Calculated properties

delafossite RhCuO<sub>2</sub>, (10-10) slab, 4.4 Å thick by PBE => work function 5.54 eV
NbTi<sub>2</sub>Zr<sub>2</sub>N<sub>5</sub> (space group C2/m), (100) slab, 13.4 Å thick by PBEsol => work function 3.74 eV
SnSrP, film with its surfaces parallel to the (100) planes, ≈9-Å-thick layer, indices in the ordered crystal's lattice basis by PBE+SOC => work function 3.01 eV
Sn<sub>2</sub>AuPd<sub>2</sub> (space group P3m1), (11-20) slab, 8.9 Å thick by PBEsol => work function 4.63 eV
In<sub>3</sub>Ni<sub>2</sub> (space group P-3m1), (0001) slab, 10.7 Å thick by r2SCAN => work function 4.22 eV
C49 hafnium digermanide, (001) slab, 7.5 Å thick by PBE => work function 4.11 eV
Ti<sub>4</sub>SiPd (space group P-6m2), (11-20) slab, 9.0 Å thick by PBEsol => work function 4.17 eV
In6Al (space group C2/m), (001) surface, 9.4 Å film by PBE => work function 3.91 eV
SnGeS2TeSe, sheet by HSE06 (remark: doubtful: this k-mesh is coarse for a metal) => work function 5.41 eV
molybdenum, film with its surfaces parallel to the (111) planes, t ≈ 13 Å, outermost Mo atoms replaced with Au by PW91 => work function 4.78 eV
SnAgAu<sub>2</sub> (space group P-6m2), (11-20) slab, 8.4 Å thick by rev-vdW-DF2 => work function 4.34 eV
niobium diselenide (space group P6<sub>3</sub>/mmc), two-dimensional crystal, number of layers: 4 by LDA => work function 5.87 eV; vs experiment: NbSe2 (P63/mmc): work function = 5.9 eV
LaIrGe3 (space group I4mm), (100) surface, 8.8 Å film by r2SCAN => work function 4.18 eV
CuCo<sub>6</sub> (space group R-3m), (11-20) slab, 3.7 Å thick by PBEsol => work function 4.47 eV
orthorhombic nickel germanide (space group Pnma), (001) slab, 5.7 Å thick by PBEsol => work function 4.39 eV
fcc Fe (space group Fm-3m), (001) surface, 3.5 Å film by PBE (remark: not the ground state) => work function 4.68 eV; vs experiment: Fe (γ, Fm-3m): work function = 4.31 eV (thermionic)
GeAsSe, gallium at the germanium position (Ga<sub>Ge</sub>) (site 1 of 2) in a sheet, 25% Ga doping by HSE06 (remark: doubtful: a missing or small moment may come from starting with too little spin, or none) => work function 5.95 eV
Ni2STe (space group R3m), sheet, 2 layers by LDA (remark: doubtful) => work function 5.38 eV
TiMgB<sub>4</sub> (space group P6/mmm), (11-20) slab, 6.0 Å thick by LDA => work function 4.67 eV
AlMoTiC (space group P-3m1), (11-20) slab, 4.5 Å thick by r2SCAN => work function 3.82 eV
barium disilicide, film with its surfaces parallel to the (11-20) planes, t ≈ 10 Å, outermost Ba atoms replaced with Y by rev-vdW-DF2 => work function 4.54 eV
HfWO4 (space group Cmmm), (010) surface, 13.9 Å film by r2SCAN => work function 3.50 eV
NbTaC<sub>2</sub> (space group P-3m1), (10-10) slab, 10.8 Å thick by PBE => work function 4.69 eV
WGeSi (space group I4mm), (110) surface, 9.2 Å film by vdW-DF => work function 4.25 eV